DFT results

When the (110) face of Ru4PdSi5 in P4/mmm (8.3 Å thin film) is calculated with r²SCAN+SOC (remark: doubtful: it includes the strain energy of another functional's geometry), the surface energy is 1.38 J/m². When LaY3N4 in Pm-3m is calculated with LDA (remark: doubtful: it includes the strain energy of another functional's geometry), the energy of mixing from LaN and YN in the Fm-3m structure is 87.70 meV/atom. When a V_As^{0} center in Zr4AlAs in P4/mcc (relative to the pure elements, supercell of 24 atoms) is calculated with HSE06 (remark: doubtful: it includes the strain energy of another functional's geometry), the defect formation energy is 3.77 eV. We ran PBEsol on NbPt3 in Pmmn and found that its volume is 15.4 Å³ per atom. When NbPt3 (P21/m) is measured, the volume is 15.35 Å³/atom (diffraction). When the (010) face of AlSb in Cm (6.4 Å thin film) is calculated with PBEsol, the work function is 4.05 eV. Measurements on AlSb (zincblende, F-43m) find a work function of 4.86 eV. We ran HSE06 on a V_Ga^{0} center (next to 1 In and 3 Te) in a sheet of In3Ga3STe5 (60-site supercell) and found that its height between the outermost atoms is 5.751 Å, its mean outward shift of the defect site's first shell of neighbours is -0.528 Å and its largest shift of a host atom is 2.106 Å. When a neutral Mg interstitial in MgCd5Te6 in P2 (24-atom cell) is calculated with MS-PBEl (remark: doubtful), the net spin moment of the cell is 0.249 μB and the largest spin moment on one atom is 0.019 μB. We ran LDA on Nb3Co in Pm-3n and found that its density of states within about 0.4 eV of the Fermi level is 1.070 states/eV per atom. We ran r²SCAN+rVV10 on an O_N center in H4MnAs3NS6 in R3 (1 of 4 replaced) (remark: doubtful: it includes the strain energy of another functional's geometry) and found that its substitution energy is 2.24 eV. We ran HSE06 on CuHg2InS4 in Pmn21 and found that its calculated widest gap near the Fermi level is 0.756 eV and its calculated gap between filled and empty levels is 0.756 eV. We ran r²SCAN+D3(BJ) on a Ge_C center in Mo3Al2C in P4132 (1 of 4 replaced) and found that its density of states within about 0.4 eV of the Fermi level is 0.575 states/eV per atom. We ran PBEsol on La2YRhPd2Sn3 in Amm2 and found that its energy of formation is -0.96 eV per atom.